[r²SCAN] Zr6PTe2 (#189): unscreened intraband plasma energy = 1.97 eV, minimum principal-axis bare plasma energy ħω_p,min = 1.72 eV, position of the lowest plasmon resonance = 18.09 eV, −ε_1/ε_2 at 633 nm = 0.02, total solar absorptance of an opaque surface = 43 %, visible transmittance T_vis at a film thickness of 10 nm = 19 %
[r²SCAN+rVV10] yttrium aluminum selenide Y6AlSe4 (#63): minimum yttrium–selenium bond distance d_min = 2.79 Å, minimum yttrium–aluminum bond distance d_min = 3.00 Å
[r²SCAN] Sr3Cu4Zn7 (C2/m): minimum copper–zinc bond distance d_min = 2.47 Å, minimum strontium–copper bond distance d_min = 2.99 Å
[r²SCAN] magnesium platinum telluride MgPt5Te (#123): electronic density of states N(E_F) with SO coupling = 0.18 per eV per atom
[r²SCAN] SrIr12B6 (R-3m): Im ε_inter at ħω = 3 eV = 17, Im ε_inter at ħω = 5 eV = 9.1
[r²SCAN] magnesium nickel germanide Mg2Ni2Ge3 (#12): elastic modulus c44 = 56.7 GPa, elastic modulus c55 = 39.1 GPa, elastic modulus c66 = 27.7 GPa, elastic modulus c15 = 6.3 GPa, elastic modulus c25 = 12.0 GPa, elastic modulus c35 = 14.2 GPa
[r²SCAN] MnPt4Al3 intermetallic (#166): real part of the relative permittivity at 633 nm = -8.4, dielectric loss factor ε″ at 633 nm wavelength = 9.5
[r²SCAN] U2RuGa8 intermetallic (#123): electronic DOS at the Fermi energy = 0.35 per eV per atom
[r²SCAN+rVV10] Sr2Au3ZnSb4 (P-4m2): zz component of the Sr electric-field-gradient tensor in its principal axis system = 1.44 ×10²¹ V/m², η of the EFG at Sr = 0.42, Sr quadrupolar coupling magnitude = 10.6 MHz, Sr NQR frequency ν_NQR (highest line) = 1.75 MHz, zz component of the Zn electric-field-gradient tensor in its principal axis system = -2.56 ×10²¹ V/m², η of the EFG at Zn = 0.00
[r²SCAN] Sr5RhAu2 intermetallic (#15): zz component of the Rh electric-field-gradient tensor in its principal axis system = 2.09 ×10²¹ V/m², η of the EFG at Rh = 0.94
[r²SCAN+rVV10] TlBiSeS (R3m): electron DOS effective mass = 0.17 m_0, 300 K effective density of conduction-band states N_C = 1.7e+18 per cm³, spacing of the two lowest CBs = 1.35 eV, hole eff. mass = 0.21 m_0, hole density-of-states effective mass = 0.20 m_0, effective density of states for holes at T = 300 K = 2.2e+18 per cm³
[r²SCAN] La2CeAu2Zn2Si4 (Immm): electronic density of states N(E_F) with SO coupling = 0.36 per eV per atom
[r²SCAN] Ni3PdO (Pm-3m): position of the reflectivity dip = 520 nm, R at the reflectance dip = 49 %
[r²SCAN+rVV10] MgC20N2F28 (#2): average volume per atom = 11.2 A^3/atom [experiment: volume 11.85 Å³/atom (100 K, diffraction)]
[r²SCAN+U] thallium iron molybdenum oxide TlFeMo2O8 (#164): minimum molybdenum–oxygen bond distance d_min = 1.72 Å, minimum iron–oxygen bond distance d_min = 1.99 Å, minimum thallium–oxygen bond distance d_min = 2.96 Å
[HSE06] lutetium nickel titanium oxide Lu2NiTiO6 (#148): computed energy gap = 4.46 eV